{"compound": "wurtzite indium arsenide", "space_group": "P6₃mc", "method": "r²SCAN", "cell volume per atom [Å³/atom]": 28.5, "experimental value": "InAs (F-43m): volume = 27.79 Å³/atom (diffraction)"}
{"compound": "Mo₂W₂PdPt₇ intermetallic", "space_group": "Pmm2", "method": "r²SCAN", "ρ [g/cc]": 18.56, "⟨dNN⟩ [Å]": 2.731, "lattice parameter a [Å]": 2.765, "length of lattice vector b [Å]": 3.962, "lattice parameter c [Å]": 16.59, "Pt–neighbour distance averaged over the 12 closest atoms [Å]": 2.781}